First-principles data

At the r²SCANh level, As24BeMg15P8Si15Sn (space group P1, triclinic) shows a calculated band gap of 1.8 eV.
According to r²SCAN+U, a (0 1 1) slab of VO2 (vanadium(IV) oxide) (space group C2/c, monoclinic) (on: cation) has an adsorption energy of H2O on a metal or metalloid ion of -1.32 eV, an adsorption energy of NH3 on a metal or metalloid ion of -1.54 eV and an adsorption energy of H2O on a metal or metalloid ion less that of NH3 of 0.22 eV.
At the r2SCAN meta-GGA level, He_i in C2HfTa2 (space group Immm, orthorhombic) shows a change of the cell's net moment with one He atom added of 0.00 μB.
According to r2SCAN meta-GGA, BaBi2Pd2 (space group P21/m, monoclinic) (slab: large) (remark: +0.84 eV on another face) has an adsorption energy of H less that of CO by r2SCAN of 1.07 eV.
According to r2SCAN meta-GGA, B16UZr7 (space group P6/mmm, hexagonal) has a density of 6.87 g/cm³, an energy above competing phases of 57 meV/atom, a cohesive energy of 6.96 eV/atom and a states at Fermi level of 0.16 per eV per atom.
According to r²SCAN+rVV10, In3SbTe2 (space group P-3m1) has a volume of 29 Å³/atom.
According to PET-MAD, Al6Pd2Pt (1 0 1) (space group Immm, orthorhombic) has an adsorption energy of whole H2O by a learned potential, which relaxed the structures of -0.73 eV.
According to r2SCAN meta-GGA, Os5Pd2 (space group R-3m, rhombohedral) has a density of 19.33 g/cm³, an energy above competing phases of 68 meV/atom, a cohesive energy of 6.90 eV/atom and a states at Fermi level of 0.68 per eV per atom.
According to HSE06 hybrid DFT, GaGe2Te (space group P-3m1, trigonal) has a calculated least direct gap of 0.90 eV and a calculated band gap with spin-orbit coupling of 0.75 eV.
According to r2SCAN meta-GGA, NbPd2Rh3 (space group R3m, rhombohedral) has a bulk modulus of 236 GPa.
According to r²SCANh, rutile TiO2 (space group P42/mnm) has a calculated least direct gap of 3.10 eV, a density of 4.29 g/cm³ and an energy above competing phases of 15 meV/atom. In experiments on it, the smallest direct gap is 3.2 eV (rutile) and the density is 4.25 g/cm³ (rutile, synthetic).
According to r²SCAN+rVV10, Mg2Sb2Sr7Te6 (10-11) (space group P-3m1, trigonal) has an ionization energy of 4.9 eV.
According to r2SCAN meta-GGA, BRu3 (space group P63/mcm, hexagonal) (no spin) has a density of 10.65 g/cm³, a cohesive energy of 6.20 eV/atom and a states at Fermi level of 0.667 per eV per atom.
At the r2SCAN meta-GGA level, Sr2TaO4 (space group I4/mmm) shows a net moment of 0.0 μB/atom.
At the r2SCAN meta-GGA level, TaNb3Fe4Ru4Al4 (space group P-43m) shows an energy of formation of -0.5 eV/atom.
At the optB86b-vdW level, ThSnO2F2 (space group P4mm) shows an energy of formation of -3.2 eV/atom.
According to r²SCAN+rVV10, Cd2O7Pa2 (space group Fd-3m, cubic) has a calculated least direct gap of 1.94 eV.
At the HSE06, as a correction to r²SCAN+rVV10 level, TlGaO2(OH)F·H2O (0 1 0) (space group Cmc21, orthorhombic) (remark: the crystal distorts in a learned potential) shows an ionisation energy by HSE06 of 5.52 eV and an electron affinity by HSE06 at the most stable face of 3.23 eV.
According to an optimally tuned hybrid (PBE-based), rutile-type zirconium(IV) oxide (space group P42/mnm, tetragonal) has a tuned share of exact exchange at short range of 25.4 % and a spread of the Wannier function that it's tuned on of 1.12 Å².
At the r2SCAN meta-GGA level, Al5Ni29P5 (0 0 1) (space group Pmmm, orthorhombic) shows a surface energy of 1.9 J/m2.
According to r²SCAN+rVV10, NaMg2GaTe4 (space group I-4) has a bulk modulus of 35 GPa.
According to r²SCAN+rVV10, ZnInGaO4 (space group P2/m) has an energy of formation of -1.9 eV/atom.
At the r2SCAN meta-GGA level, Ca2Ge3 (space group P21/m) shows a shear modulus of 41 GPa and a Young's modulus of 99 GPa.
At the r2SCAN meta-GGA level, NaS3SiSr3 (space group I-43m, cubic) shows an energy of formation of -1.8 eV/atom.
According to r2SCAN meta-GGA, Si2Ti3 (2 0 1) (space group P4/mbm, tetragonal) has a surface energy of 2.2 J/m2.
According to HSEsol, Lu15W8MoO48 (space group P1) has an energy of formation of -3.1 eV/atom.
According to r²SCAN+rVV10, the (10-1) surface of Mg2TlSn2As5 (space group P1) (remark: may be polar) has a surface energy of 0.8 J/m2.
At the r2SCAN meta-GGA level, Cd2HgO4Zn (space group Pc, monoclinic) shows a shear modulus of 16 GPa and a Young's modulus of 47 GPa.
At the r2SCAN meta-GGA level, L12 Fe3Al (space group Pm-3m) shows an energy of formation of -0.2 eV/atom. Experimentally, Fe3Al (Fm-3m) has a formation enthalpy of -78 kJ/mol (assessed experimental data).
At the r2SCAN meta-GGA level, AsB4Ta3 (0001) (space group P-6m2, hexagonal) shows an adsorption energy of whole H2O in r2SCAN of -0.80 eV.
At the HSE06+TS level, CaNSr (space group P3m1, trigonal) (scheme: MBD-FI, parts: layers) shows an exfoliation energy in HSE06+TS of 126.0 meV/Å².
At the r2SCAN meta-GGA level, B5CN4 (space group Pmma, orthorhombic) shows a shear modulus of 375 GPa and a Young's modulus of 841 GPa.